Computed values

compound; symmetry; system; method; atomic volume [Å3/atom]; expt.
hcp Ru; P6_3/mmc, hexagonal; biaxial ε∥ = +2.25%, (0001) plane; GFN1-xTB (tight binding); 14.6; unstrained Ru (P63/mmc): volume 13.57 Å³/atom (diffraction)
Re4S5Se3; Pm; -1.5% biaxial strain in the (001) plane; PBE+D3(BJ); 18.0; -
Al3B5N4P4; Cm; -4.5% uniaxial strain along [100]; PBE+D3(BJ); 11.3; -
Mg2ZnPAs; P3m1, trigonal; -; PBE; 19.5; -
Si7C4Ge3; R3m, rhombohedral; biaxial ε∥ = -1.5%, (0001) plane; PET-MAD-S 1.6 (machine-learned potential); 13.9; -
CsRbCl2; P-3m1, trigonal; -; PBEsol; 37.9; -
Al8C3Ge3; C2/m, monoclinic; -; PET-OMat-S (machine-learned potential); 16.3; -
AgCuIn2S4; I-4, tetragonal; -; PBE; 23.5; -
BaSrPt2As2; P-3m1; -; PET-OMAD-S (machine-learned potential); 24.3; -
CaTeO4; Cmcm; -; MACE-MPA-0 (machine-learned potential); 16.3; CaTeO4 (Pna21): volume 16.87 Å³/atom (293 K, diffraction)
delta-TiN; -; biaxial ε∥ = +1.2%, (001) plane; PBE; 9.8; unstrained TiN (Fm-3m): volume 9.49 Å³/atom (diffraction)
zinc blende HfC; -; +2.4% strain applied along the [111] axis; SevenNet-l3i5+D3(BJ) (machine-learned potential); 15.8; -
chalcopyrite CuGaSe2; -; biaxial ε∥ = -1.6%, (001) plane; PET-OMAD-S (machine-learned potential); 21.2; unstrained CuGaSe2 (I-42d): volume 21.76 Å³/atom (293 K, diffraction)
simple cubic Sb; -; P = 1 GPa; PBEsol; 28.3; Sb (Pm-3m) at ambient pressure: volume 31.55 Å³/atom (diffraction)
HfMoTi; Pnma, orthorhombic; P = 10 GPa; r2SCAN+D3(BJ); 16.7; -
Ti4IrCu3; P4/mmm, tetragonal; -; PBEsol; 14.1; -